Calculated properties

Q: What does GGA-PBEsol give for tetragonal ordered GaSb0.5P0.5 [P-4m2]?
A: The compression modulus is 65 GPa.

Task: estimate the GGA-PBEsol result for rhombohedral lithium indium selenide [R-3m].
Answer: shear modulus (VRH average) 30.22 GPa, E_Hill 74.07 GPa, elastic modulus C11 103.4 GPa, elastic modulus C12 29.04 GPa and elastic modulus C13 21.35 GPa

Q: What does r²SCAN give for tetragonal TiSiN [I-4m2]?
A: The E_f is -0.59 eV/atom.

Task: estimate the PET-OMAD-S (machine-learned potential) result for cubic lead [Fm-3m].
Answer: vL (polycrystal) 2.083 km s⁻¹, polycrystalline transverse sound velocity 0.840 km s⁻¹ and elastic Debye temperature θD 91.09 K
Experiment gives Pb (Fm-3m) a longitudinal speed of sound of 2.16 km/s (polycrystal, 295 K), a transverse speed of sound of 700 m/s (rolled) and a Debye temperature of 102 K (fcc, calorimetric, from low-temperature heat capacity).

Task: estimate the PBEsol+SOC result for inverse perovskite Ca3SnN.
Answer: density of electronic states g(E) within roughly 0.2 eV on either side of the Fermi level 0.698 states/eV per atom

Q: What does PW91 give for cubic ordered KI0.25Cl0.75 [Pm-3m]?
A: The computed band gap Eg is 4.69 eV.

Q: What does GGA-PBEsol give for zinc-blende CdS [F-43m] (at 8 GPa)?
A: The compression modulus is 97 GPa.
When CdS (P63mc) at ambient pressure is measured, the bulk modulus is 61.5 GPa.

Task: estimate the GGA-PBEsol result for trigonal Ta3VC2 [P3m1].
Answer: bulk resistivity at room temperature 25.7 μΩ cm

Task: estimate the r²SCAN result for antifluorite Rb2S [Fm-3m].
Answer: computed band gap Eg 2.36 eV

Task: estimate the GW (G₀W₀@PBE) result for alpha-LiMgP.
Answer: computed smallest direct gap 3.482 eV

Q: What does GGA-PBEsol give for hexagonal Nb2WCN2 [P-6m2]?
A: The bulk resistivity at room temperature is 36.0 μΩ cm.

Task: estimate the GGA-PBEsol result for Au [Im-3m] (remark: doubtful).
Answer: cell parameter a 3.242 Å and avg. NN distance rNN 2.807 Å

Q: What does r²SCAN give for rock-salt titanium nitride?
A: The density of electronic states g(E) within roughly 0.2 eV on either side of the Fermi level is 0.409 states/eV per atom, the Fermi-surface average of vF is 7.266 10⁵ m/s, the direction-averaged Drude plasma frequency is 7.860 eV and the ρ × λ (directional average) is 6.015 10⁻¹⁶ Ω m².
As measured, TiN (Fm-3m) has a plasma energy of 7 eV.

Task: estimate the DFT-LDA result for rhombohedral Ba2PI [R-3m].
Answer: E_f -1.60 eV/atom

Q: What does GGA-PBEsol give for rhombohedral potassium lanthanum sulfide [R-3m]?
A: The me* is 0.66 m0.

Q: What does HSE06@PBE give for β-sodium azide (at 3 GPa)?
A: The computed smallest direct gap is 5.669 eV.